Calculated properties

Within MGGAC, SnSi8C (R3m) (-2.4% uniaxial deformation along [11-20]) is found to have a density of states within about 0.2 eV of the Fermi level of 0.100 states/eV per atom.

K2SiBr6 (I4/m) was studied in PET-OMat-S+D3(BJ) (machine-learned potential), where its shear modulus (Hill average) equals 5.91 GPa, its Young's modulus (Hill average) equals 15.75 GPa, its elastic constant C11 equals 27.53 GPa, its elastic constant C12 equals 5.92 GPa, its elastic constant C13 equals 13.06 GPa and its elastic constant C33 equals 22.40 GPa.

AlN (F-43m) (at 9 GPa) was studied in SCAN+rVV10 (remark: doubtful), where its hole mass (harmonic mean over directions) equals 0.705 m_e.

the La-Ni-Ga-Al compound La2Ni4GaAl3 (P-4m2) was studied in DFT-r2SCAN, where its formation energy equals -0.5 eV/atom.

PdGaF6 (P-1) was studied in MS-PBEl, where its density of states within about 0.2 eV of the Fermi level equals 0.592 states/eV per atom.

the Ta-Ni-Al compound TaNi4Al5 (P4/mmm) (ε_biax = +1.5% in the (001) plane, all other strains zero) was studied in rMS-RPBEl, where its density of states within about 0.2 eV of the Fermi level equals 0.419 states/eV per atom, its energy relative to the unstrained cell equals 6.372 meV/atom and its mean in-plane stress, positive in tension equals 5.323 GPa.

Within PET-OMat-S+D3(BJ) (machine-learned potential), SiHF3 (P6_3) (at a pressure of 2 GPa) is found to have a volume of 13 Å³/atom.

Within HSE06+D3, CBr4 (Cmc2_1) is found to have a volume of 35 Å³/atom. In the lab, CBr4 (C2/c) shows a volume of 31.88 Å³/atom (diffraction).

lithium vanadium telluride (LiVTe2) (P6_3/mmc) (keeping the LiNbTe2 lattice) was studied in DFT-PBEsol, where its calculated band gap equals 0.2 eV.

manganese bismuth phosphide (Mn6Bi2P) (P-62m) was studied in DFT-PBEsol (remark: doubtful: it relaxed to a cell whose proportions differ from the given one's by over 8%), where its formation energy equals 0.1 eV/atom.

Within HSE06+D3, cytosine monohydrate (C4H7N3O2) (P21/c) is found to have a volume of 9 Å³/atom. In experiments on it, the volume is 8.76 Å³/atom (90 K, diffraction).

Ti3RuZn2 (P4/mmm) (+3% uniaxial strain along [001], other dimensions held) was studied in DFT-PBEsol, where its density of states within about 0.2 eV of the Fermi level equals 0.494 states/eV per atom, its energy relative to the unstrained cell equals 6.041 meV/atom and its uniaxial stress, positive in tension equals 4.785 GPa.

the Mg-Rh-Pt compound Mg6Rh2Pt (P-3m1) was studied in DFT-r2SCAN, where its density of states within about 0.2 eV of the Fermi level equals 0.261 states/eV per atom.

In2Ga2P3As (Cc) was studied in DFT-HSE06, where its volume equals 23 Å³/atom.

Within PBEsol0, α-V2Zn2O7 is found to have a calculated smallest direct gap of 5.079 eV.

Within DFT-PBEsol, strontium lead sulfide (Sr3PbS4) (P4/mmm) (keeping the Sr3CaS4 lattice) is found to have an electron effective mass of 0.20 m_e.